crystal & space group & lab value & functional & result \\
\hline
NbAs & I41md & density = 7.93 g/cm³ (tetragonal), a = 3.452, c = 11.68 Å (NbAs type) & DFT (PBE) & calculated density 7.858 g/cc; average distance from each atom to its closest neighbor 2.632 Å; cell parameter a 3.472 Å; c lattice constant 11.77 Å; avg. NN distance at the As site (6 neighbors) 2.636 Å \\
TiCoSi & Pnma & a = 6.1 Å (powder, Guinier X-ray diffraction, on the paper's own axes) & DFT (PBEsol) & calculated density 5.883 g/cc; average distance from each atom to its closest neighbor 2.373 Å; cell parameter a 6.059 Å; length of lattice vector b 3.680 Å; c lattice constant 6.830 Å; avg. NN distance at the Ti site (15 neighbors) 2.820 Å \\
trigonal TaSi3C4 & P3m1 & - & DFT (PBEsol) & calculated density 5.759 g/cc; average distance from each atom to its closest neighbor 1.916 Å; cell parameter a 3.145 Å; c lattice constant 10.54 Å; avg. NN distance at the Ta site (4 neighbors) 2.060 Å \\
trigonal Al3As2P & P3m1 & - & DFT (PBE) & calculated density 3.204 g/cc; average distance from each atom to its closest neighbor 2.431 Å; cell parameter a 3.999 Å; c lattice constant 9.798 Å; avg. NN distance at the P site (4 neighbors) 2.416 Å \\